r2SCAN gives Cs<sub>2</sub>Ni<sub>3</sub>Se<sub>4</sub> (space group Fmmm) a V/N of 27.2 Å3/atom. r2SCAN predicts that NiMn<sub>2</sub>FeSe<sub>4</sub> (space group I-4) has a V/N of 22.6 Å3/atom. r2SCAN predicts that Mn<sub>3</sub>Ru (space group I4/mmm) has a V/N of 13.9 Å3/atom. r2SCAN predicts that CoCu<sub>3</sub>Al<sub>6</sub> (space group P3m1) has a V/N of 14.2 Å3/atom. r2SCAN gives ZrTa<sub>3</sub>N<sub>2</sub> (space group Pc) a V/N of 13.8 Å3/atom. PBEsol gives CaLuPd<sub>6</sub>Ge (space group R3m) a V/N of 17.3 Å3/atom. r2SCAN gives PaNbN2 (space group Pnma) a V/N of 13.0 Å3/atom. rev-vdW-DF2 gives MgSn<sub>2</sub>P<sub>2</sub> (space group R-3m) a V/N of 22.5 Å3/atom. r2SCAN predicts that Hf2Zr3N6 (space group C2/m) has a V/N of 12.7 Å3/atom. PBE gives Th<sub>3</sub>SiAs<sub>2</sub> (space group P4/nmm) a V/N of 27.3 Å3/atom. r2SCAN gives TiVW<sub>2</sub>C<sub>4</sub> (space group P-3m1) a V/N of 9.9 Å3/atom. HSE06 predicts that K2HgSiTe4 (space group I-42m) has a V/N of 34.0 Å3/atom. r2SCAN gives chalcopyrite ZnSiSb<sub>2</sub> a V/N of 27.5 Å3/atom. r2SCAN predicts that La3NiBi4Te2 (space group P4/nmm) has a V/N of 30.5 Å3/atom. PBE predicts that CrFe<sub>5</sub>C<sub>2</sub> (space group P2<sub>1</sub>/m) has a V/N of 9.4 Å3/atom. r2SCAN predicts that La<sub>2</sub>NiAlI (space group P-6m2) has a V/N of 28.5 Å3/atom. r2SCAN gives Zr<sub>2</sub>Ti<sub>2</sub>MoCu (space group P4/mmm) a V/N of 17.7 Å3/atom. r2SCAN+U+rVV10 gives FeBrCl2 (space group C2/c) a V/N of 22.6 Å3/atom. r2SCAN gives rhombohedral CsGeCl3 (space group R3m) a V/N of 32.6 Å3/atom. r2SCAN+rVV10 predicts that Ag<sub>2</sub>PbSe<sub>3</sub> (space group Cmc2<sub>1</sub>) has a V/N of 28.4 Å3/atom. In experiments on B2O3 (P3121), the volume is 9.05 Å³/atom (diffraction). HSE06 predicts that diboron trioxide (space group R32) has a V/N of 15.2 Å3/atom. Measurements on CaGa2O4 (P21/c) find a volume of 13.29 Å³/atom (diffraction). r2SCAN gives CaGa2O4 (space group P21/c) a V/N of 13.2 Å3/atom. r2SCAN gives Zr6Fe8Co14Al (space group Fm-3m) a V/N of 13.6 Å3/atom. r2SCAN predicts that VCo<sub>2</sub>IrH (space group P4<sub>2</sub>/mmc) has a V/N of 10.1 Å3/atom.